Computed values

Formula  Symmetry  observed  Method  Finite-temperature volume V at room temperature (MLIP, vibrations included) [Å^3/atom]
Ru3Ir2ZnSi4  C2/m  -  a learned potential, at 300 K with vibrations, on a structure that the potential relaxed and DFT didn't  12.72
Y$_{2}$Si$_{2}$O$_{7}$  C2  Y2Si2O7 (C2/m): volume = 12.92 Å³/atom (280 K, diffraction)  a learned potential, at 300 K with vibrations, on a structure that the potential relaxed and DFT didn't  12.35
Sr$_{2}$Zr$_{3}$N$_{5}$  P2$_{1}$/m  -  a learned potential, at 300 K with vibrations, on a structure that the potential relaxed and DFT didn't  13.99